Computed values

Sr$_2$OI$_2$ (Ibam, no. 72) | r2SCAN+rVV10 | mean atomic volume 31.2 A^3/atom; vs expt.: volume 31.09 Å³/atom (173 K, diffraction)
RbLaO2 (R-3m) | DFT-PBE | mean atomic volume 20.2 A^3/atom; vs expt.: volume 19.82 Å³/atom (diffraction)